At the DFT-r2SCAN level, TaNbW3 [I4mm] shows a unit-cell parameter a of 3.210 Å, a lattice constant c of 16.12 Å, a density of 16.50 g/cm^3 and an average distance from each atom to its closest neighbor of 2.761 Å. At the DFT (LDA) level, Fe2P-type Pd2Si shows a density of electronic states g(E) within roughly 0.2 eV on either side of the Fermi level of 0.212 states/eV per atom. Measurements on unstrained BaAl2O4 (P63) find a density of 3.99 g/cm³. At the DFT-PBEsol level, BaAl2O4 [C2] (under uniaxial strain of -2.4% in the [001] direction) shows a unit-cell parameter a of 9.107 Å, a lattice parameter b of 5.220 Å, a lattice constant c of 8.659 Å, a density of 4.122 g/cm^3, an average distance from each atom to its closest neighbor of 1.882 Å and a longest Ba–neighbour distance in the first coordination sphere of 3.608 Å. At the DFT-HSE06 level, ZrCoAs [F-43m] (+2.4% (001) biaxial strain) shows a theoretical E_g of 1.68 eV. According to SevenNet-0 (machine-learned potential), NiGaO3 [P6_3/mmc] (-0.5% (11-20) biaxial strain) has a volume per atom of 10.4 Å³/atom. Experiment gives unstrained PbO (phase not stated) a band gap of 2.8 eV. At the DFT-HSE06 level, PbO [Imm2] (-0.8% (001) biaxial strain) shows a theoretical E_g of 2.00 eV. According to MACE-MPA-0+D3(BJ) (machine-learned potential), cubic antiperovskite Sr3GeO [Pm-3m] has a highest Γ-point phonon frequency of the simulation cell of 344.2 cm⁻¹. According to DFT-HSE06, InGa3P2Sb2 [P3m1] has a theoretical E_g of 0.00 eV. At the r2SCANh level, CaCdZn2S4 [Amm2] (under uniaxial strain of +1.5% in the [100] direction) shows a theoretical E_g of 2.79 eV. According to DFT-HSE06, CdHgZn2Se4 [Cm] (+2% uniaxial strain along [100], other dimensions held) has a theoretical E_g^dir of 1.197 eV, a strain-induced change in total energy of 2.790 meV/atom and an applied uniaxial stress (σ > 0 for tension) of 1.691 GPa. At the DFT-PBEsol level, Hg2Zn4S5Se [R3m] (+2% (0001) biaxial strain) shows a theoretical E_g of 0.53 eV. According to HISS, AgPbSeF [P4/nmm] (-1.5% biaxial strain in the (001) plane) has a theoretical E_g of 2.29 eV. According to DFT-PBEsol, CoGaS [Pmn2_1] has a lowest ω_opt(Γ) (< 0 if imaginary) of 78.82 cm⁻¹. According to GW (G₀W₀@PBE), ScBiV2O8 [I-4m2] has a theoretical E_g of 3.90 eV. At the DFT (LDA) level, SrGe2BrCl5 [Cm] (remark: doubtful: it includes the strain energy of another functional's geometry) shows an enthalpy of mixing ΔH_mix from the C2/m end members SrGe2Br6 and SrGe2Cl6 of -17.76 meV/atom. According to rSCAN, V2CGe [R3m] has a volume per atom of 11.7 Å³/atom. According to DFT-PBEsol, Mg3TiAg4 [P4/mmm] has a volume per atom of 17.4 Å³/atom. According to GFN1-xTB (tight binding), Pb5SSe3Te [I4mm] (under uniaxial strain of -0.75% in the [001] direction) has a lowest ω_opt(Γ) (< 0 if imaginary) of -74.38 cm⁻¹. At the DFT (LDA) level, MgZnIn [F-43m] (remark: without LO-TO splitting) shows a highest-frequency Γ mode without LO–TO splitting of 213 cm⁻¹. According to mBEEF, Rh3Cd [P6_3/mmc] has a volume per atom of 14.9 Å³/atom. At the SCAN+rVV10 level, LaCoAs [I4_1md] (keeping the LaRhAs lattice) shows a theoretical E_g of 0.00 eV. According to DFT-PBEsol, Al3InSb4 [P-43m] has a mean κ_lat (T = 300 K) of 16.63 W/m-K and a directionally averaged lattice thermal conductivity at 300 K without isotope scattering of 16.77 W/m-K. At the DFT-r2SCAN level, AgZn2InS4 [I-42m] shows a lowest ω_opt(Γ) (< 0 if imaginary) of 55.61 cm⁻¹ and a lattice thermal conductivity parallel to c (300 K) of 3.849 W/m-K. According to PBEsol+DMFT, MnPt5 [Cmmm] (+1% (010) biaxial strain) has a theoretical E_g of 0.00 eV. At the PET-OMat-S (machine-learned potential) level, Sc2MnNbO7 [Cm] shows a lowest ω_opt(Γ) (< 0 if imaginary) of 81.07 cm⁻¹. According to DFT-PBEsol, Ti2TaMo3 [Cmmm] (remark: without LO-TO splitting) has a highest-frequency Γ mode without LO–TO splitting of 259 cm⁻¹. At the MACE-MPA-0 (machine-learned potential) level, InB3Sb4 [Cm] shows a volume per atom of 21.9 Å³/atom. At the optB88-vdW level, Pt4Se3S5 [P3m1] shows a theoretical E_g of 0.17 eV. At the DFT-PBEsol level, BaPtTe [I41md] shows a density of electronic states g(E) within roughly 0.4 eV on either side of the Fermi level of 0.206 states/eV per atom and a highest Γ-point phonon frequency of the simulation cell of 171.6 cm⁻¹. Experiment gives unstrained ZrGeO4 (I41/a) a highest zone-centre phonon of 802 cm⁻¹ (powder, Raman spectroscopy). At the rigid-ion Morse (force field) level, scheelite-type ZrGeO4 (+1.5% biaxial strain parallel to (001), zero out-of-plane strain) (remark: without LO-TO splitting) shows a highest-frequency Γ mode without LO–TO splitting of 863 cm⁻¹. According to DFT-PBEsol, Ge2STe [Cm] (+0.5% biaxial strain in the (001) plane) has a theoretical E_g of 0.41 eV. At the DFT-PBEsol level, Li2BaSnO4 [I-42m] (keeping the Li2BaGeO4 lattice) shows a lowest ω_opt(Γ) (< 0 if imaginary) of 135.5 cm⁻¹, an average high-frequency dielectric constant of 3.896, a mean long-wavelength refractive index of 1.974 and a linear birefringence (e-ray index minus o-ray index) of 0.054.